Calculated properties

## sc arsenic
PW91+SOC results
remark: doubtful
near-Fermi-level density of states (DOS, window half-width ≈ 0.2 eV): 0.431 states/eV per atom

## PbSe (space group I4/mmm)
MS2 results
remark: doubtful: it includes the strain energy of another functional's geometry
E_f: -0.5 eV atom⁻¹
experiment: PbSe (Fm-3m): formation enthalpy = -102.9 kJ/mol (298 K)

## CuPt-ordered GaAlAs2 (space group R3m)
PBE0@PBE results
computed band gap: 2.3 eV

## Mg4V2O9 (space group P-3c1)
r2SCAN results
magnetization M: 0.0 μ_B/atom

## CsAu3O2 (space group P-3m1), -0.75% biaxial strain in the (10-10) plane
PET-MAD-S 1.6 (machine-learned potential) results
remark: doubtful: it relaxed to a cell whose proportions differ from the given one's by over 8%
E_strain: -0.213 meV per atom
mean in-plane stress σ_∥ (positive = tensile): 0.028 GPa

## selenium hydride (space group P42nm)
r²SCAN+D3(BJ) results
average volume per atom: 17 Å³/atom

## SnSb7 (space group R3m)
LDA results
average volume per atom: 29 Å³/atom

## Y2Ge2Te5 (space group P-3m1)
rVV10 results
directional harmonic mean hole mass ⟨1/m_h*⟩⁻¹: 1.234 m_0
G_VRH: 19.29 GPa
Hill Young's modulus E_H: 48.59 GPa
elastic stiffness c11: 69.02 GPa
elastic stiffness c12: 17.87 GPa

## Ti3Ir3GeSi2 (space group P-62m)
MACE-MPA-0 (machine-learned potential) results
E_f: -0.9 eV atom⁻¹

## Al4Se3S (space group P3m1), -1% biaxial strain in the (0001) plane
PET-OMAD-S+D3(BJ) (machine-learned potential) results
average volume per atom: 22 Å³/atom

## manganese monotelluride (space group P63/mmc)
AM05 results
average volume per atom: 22 Å³/atom
experiment: MnTe (Fm-3m): volume = 26.73 Å³/atom (diffraction)

## SiSn (space group R3m)
PBE results
average volume per atom: 28 Å³/atom

## BrF3 (space group Cmc21), +3% uniaxial strain along [001], other dimensions held
LDA results
directional harmonic mean hole mass ⟨1/m_h*⟩⁻¹: 2.070 m_0

## Zn2SeTe (space group P3m1), +3% biaxial strain in the (0001) plane, other dimensions held
PET-OMat-S+D3(BJ) (machine-learned potential) results
lowest optical-branch frequency at the BZ center (negative for an imaginary mode): 41.49 cm⁻¹

## Hf3Al3C5 (space group P63/mmc)
SevenNet-l3i5 (machine-learned potential) results
average volume per atom: 12 Å³/atom

## Sb3Al3PAs5 (space group P3m1)
PET-OMat-S (machine-learned potential) results
average volume per atom: 29 Å³/atom